We ran PBE+D3(BJ) on a (112̄0) slab of Li₃As (lithium arsenide) (No. 191) (9.0 Å film) and found that its CBM depth below vacuum is 2.71 eV. We ran PBE on a Ga₃P₂As(110) slab (No. 36) (3.8 Å film) and found that its CBM depth below vacuum is 3.61 eV. We ran PBE on the (111) surface of vacancy-ordered double perovskite Cs2TeCl6 (Fm-3m) (6.0 Å film) and found that its CBM depth below vacuum is 3.52 eV. When a zinc-blende ZnS(110) slab (7.7 Å film) is calculated with revPBE+D3, the CBM depth below vacuum is 3.52 eV. Measurements on it find an electron affinity of 3.8 eV ((110) face, photoemission ionisation energy minus band gap). We ran HSE06@PBE on the (010) surface of NaLiY2Se4 (C2/m) (10.1 Å film) and found that its CBM depth below vacuum is 2.74 eV. When a nanosheet of CdTeMoO₆ (No. 113) (2 layers) is calculated with PBE+D3(BJ), the CBM depth below vacuum is 4.93 eV. We ran PBE+D3(BJ) on a sheet of CaAsTe3 (R-3) (2 layers) and found that its CBM depth below vacuum is 4.70 eV. We ran vdW-DF-cx on a (010) slab of ZnWO₄ (zinc tungstate) (No. 13) (17.5 Å film) and found that its CBM depth below vacuum is 4.27 eV.